crystal & symmetry & system & theory & result & measured \\
\hline
WMoTe4 & P-6m2 & -3% biaxial strain in the (0001) plane & rev-vdW-DF2 & a-axis lattice constant 3.429 Å; c 14.31 Å; volumetric mass density 9.006 g cm⁻³; avg. NN distance r$_{NN}$ 2.718 Å; shortest Mo–neighbor distance in the first coordination shell 2.714 Å; largest Mo–ligand distance in the first coordination shell 2.714 Å & - \\
GaAlAsSb & R3m, #160 & - & PBEsol & a-axis lattice constant 4.171 Å; c 20.48 Å; volumetric mass density 4.736 g cm⁻³; avg. NN distance r$_{NN}$ 2.508 Å; shortest Sb–neighbor distance in the first coordination shell 2.593 Å; largest Sb–ligand distance in the first coordination shell 2.669 Å & - \\
Al$_4$HfZrC$_5$ & R3m, #160 & - & PBEsol & a-axis lattice constant 3.321 Å; c 40.75 Å; volumetric mass density 5.602 g cm⁻³; avg. NN distance r$_{NN}$ 2.080 Å; shortest Hf–neighbor distance in the first coordination shell 2.320 Å; largest Hf–ligand distance in the first coordination shell 2.350 Å & - \\
Cs4SnS4 & P-43m & - & PBEsol & a-axis lattice constant 6.925 Å; volumetric mass density 3.893 g cm⁻³; avg. NN distance r$_{NN}$ 2.888 Å; shortest Cs–neighbor distance in the first coordination shell 3.481 Å; largest Cs–ligand distance in the first coordination shell 3.628 Å & - \\
MgZn2O3 & Cm & Cm order with 50% unlike pairs & PBEsol & a-axis lattice constant 11.77 Å; unit-cell parameter b 3.259 Å; c 7.648 Å; volumetric mass density 4.747 g cm⁻³; avg. NN distance r$_{NN}$ 1.968 Å; conventional unit cell angle β 104.4 ° & - \\
15R-SiC & - & - & PBE & a-axis lattice constant 3.094 Å; c 37.97 Å; volumetric mass density 3.172 g cm⁻³; avg. NN distance r$_{NN}$ 1.895 Å; shortest interatomic distance involving Si 1.894 Å & a = 3.08, c = 37.7 Å (15-layer polytype), density = 3.21 g/cm³ (15R) \\
Nb3W3Zn4 & Amm2 & -3.6% biaxial strain in the (010) plane & PBE & a-axis lattice constant 3.308 Å; unit-cell parameter b 9.884 Å; c 9.242 Å; volumetric mass density 12.00 g cm⁻³; avg. NN distance r$_{NN}$ 2.469 Å; shortest Nb–neighbor distance in the first coordination shell 2.493 Å & - \\
Zn2GeSiN4 & P21 & +4.5% biaxial strain in the (100) plane & PBE & a-axis lattice constant 5.265 Å; unit-cell parameter b 5.384 Å; c 6.694 Å; volumetric mass density 5.032 g cm⁻³; avg. NN distance r$_{NN}$ 1.884 Å; shortest Ge–neighbor distance in the first coordination shell 1.888 Å & - \\
ZrTi$_3$O$_8$ & P$\bar{4}$m2, #115 & uniaxially strained by -0.75% along [110] & PBEsol & a-axis lattice constant 3.821 Å; c 9.891 Å; volumetric mass density 4.171 g cm⁻³; avg. NN distance r$_{NN}$ 1.961 Å; shortest Zr–neighbor distance in the first coordination shell 2.008 Å; largest Zr–ligand distance in the first coordination shell 2.196 Å & - \\
Ir3Ni3Cd8 & C2/m & +2.4% biaxial strain in the (010) plane & PBE & a-axis lattice constant 9.687 Å; unit-cell parameter b 4.226 Å; c 13.11 Å; volumetric mass density 10.78 g cm⁻³; avg. NN distance r$_{NN}$ 2.680 Å; shortest Ni–neighbor distance in the first coordination shell 2.516 Å & - \\
GeSiO$_4$ & Cmmm, #65 & biaxial ε$_∥$ = +3%, (001) plane & PBEsol & a-axis lattice constant 6.244 Å; unit-cell parameter b 6.313 Å; c 2.742 Å; volumetric mass density 5.061 g cm⁻³; avg. NN distance r$_{NN}$ 1.823 Å; shortest O–neighbor distance in the first coordination shell 1.791 Å & - \\
NbMoTiVSi$_4$ & Pmm2, #25 & biaxial ε$_∥$ = -1.2%, (010) plane & PBEsol & a-axis lattice constant 3.048 Å; unit-cell parameter b 7.938 Å; c 4.697 Å; volumetric mass density 5.845 g cm⁻³; avg. NN distance r$_{NN}$ 2.559 Å; shortest Si–neighbor distance in the first coordination shell 2.513 Å & - \\
rocksalt PbTe & Fm$\bar{3}$m, #225 & external pressure of 1.5 GPa & PBEsol & a-axis lattice constant 6.378 Å; volumetric mass density 8.573 g cm⁻³; avg. NN distance r$_{NN}$ 3.189 Å; shortest Pb–neighbor distance in the first coordination shell 3.189 Å; largest Pb–ligand distance in the first coordination shell 3.189 Å; volumetric change -3.046 % & PbTe (Fm-3m) at ambient pressure: a = 6.44 Å (300 K); PbTe (altaite, Fm-3m) at ambient pressure: density = 8.16 g/cm³ (293 K) \\
ScGaN$_2$ & P3m1, #156 & external pressure of 3 GPa & PBE & a-axis lattice constant 3.373 Å; c 5.262 Å; volumetric mass density 4.569 g cm⁻³; avg. NN distance r$_{NN}$ 1.995 Å & - \\
GaBBi$_2$ & P$\bar{4}$m2, #115 & external pressure of 4 GPa & PBE & a-axis lattice constant 4.093 Å; c 6.015 Å; volumetric mass density 8.213 g cm⁻³; avg. NN distance r$_{NN}$ 2.485 Å; mean distance between the bismuth site and the 4 closest atoms 2.545 Å & - \\
VMnNi$_6$ & Pmm2, #25 & - & PBEsol & a-axis lattice constant 4.013 Å; unit-cell parameter b 4.960 Å; c 4.312 Å; volumetric mass density 8.861 g cm⁻³; avg. NN distance r$_{NN}$ 2.460 Å; shortest Ni–neighbor distance in the first coordination shell 2.457 Å & - \\